DFT results

compound & space group & functional & V/N [Å^3/atom] & experiment \\
\hline
cubic BAs & F$\bar{4}$3m & DFT-PBE & 14.0 & volume = 13.63 Å³/atom (diffraction) \\
alpha-GaGeTe & - & DFT (LDA) & 27.0 & - \\